foordite (SnNb₂O₆), uniaxial strain ∥ [100]: -3.6% by DFT (PBEsol) -> average volume per atom 12.6 Å³/atom [observed: unstrained SnNb2O6 (C2/c): volume 12.87 Å³/atom (diffraction)]